First-principles data

When Th2IrSi3 (Imm2) is calculated with DFT-r2SCAN, the magnetic moment per atom is 0.0 μB/atom.

We ran r2SCAN+rVV10 on germanium diiodide (Pnma) and found that its magnetic moment per atom is 0.0 μB/atom.

When MoCuCsS4 (I-4) is calculated with r2SCAN+rVV10, the magnetic moment per atom is 0.0 μB/atom.

When SrLiAs (Pnma) is calculated with HSE06+D3, the magnetic moment per atom is 0.0 μB/atom.

We ran DFT-r2SCAN on NiGe3P4 (P-43m) and found that its magnetic moment per atom is 0.0 μB/atom.

We ran DFT-r2SCAN on TaO2I (Cmcm) and found that its magnetic moment per atom is 0.0 μB/atom.

We ran DFT-r2SCAN on TaCuSrS4 (I222) and found that its magnetic moment per atom is 0.0 μB/atom.

We ran DFT-r2SCAN on YRuH3 (Cmcm) and found that its magnetic moment per atom is 0.0 μB/atom.

We ran DFT-r2SCAN on RuSi3As3 (Cm) and found that its magnetic moment per atom is 0.0 μB/atom.

When RuLi4H5 (I4/m) is calculated with DFT-r2SCAN, the magnetic moment per atom is 0.0 μB/atom.

We ran rev-vdW-DF2 on GeBrF3 (I4mm) and found that its magnetic moment per atom is 0.0 μB/atom.

When Sc3AlBr3 (Pm-3m) is calculated with DFT-PBEsol, the magnetic moment per atom is 0.0 μB/atom.

We ran DFT-HSE06 on BeNaH3 (Immm) and found that its magnetic moment per atom is 0.0 μB/atom.

When BaIn2 (Imma) is calculated with DFT-PBEsol, the magnetic moment per atom is 0.0 μB/atom.

We ran DFT-r2SCAN on VMg2N3 (Pna21) and found that its magnetic moment per atom is 0.0 μB/atom.

We ran DFT-r2SCAN on ZnPd5Mg2B2 (P4/mbm) and found that its magnetic moment per atom is 0.0 μB/atom.

When TcMo2W (Fm-3m) is calculated with DFT-r2SCAN, the magnetic moment per atom is 0.0 μB/atom.

When antifluorite K2Se (Fm-3m) is calculated with r2SCAN+rVV10, the magnetic moment per atom is 0.0 μB/atom.

We ran DFT-r2SCAN on VNb3B4O16 (P-4m2) and found that its magnetic moment per atom is 0.0 μB/atom.

We ran r2SCAN+rVV10 on potassium metatitanate (Cmc21) and found that its magnetic moment per atom is 0.0 μB/atom.

We ran DFT-r2SCAN on molybdenum phosphide (I41md) and found that its magnetic moment per atom is 0.0 μB/atom.

We ran DFT-r2SCAN on ZnFe3N (R-3m) (remark: the magnetic order is undecided) and found that its magnetic moment per atom is 0.0 μB/atom. In the lab, ZnFe3N (Pm-3m) shows a saturation moment per atom of 0.9576 μB (5 K, magnetometry).

We ran DFT-HSE06 on PbGeTeO6 (P312) and found that its magnetic moment per atom is 0.0 μB/atom.

We ran r2SCAN+rVV10 on Nb3Ga2Br9 (C2/m) and found that its magnetic moment per atom is 0.0 μB/atom.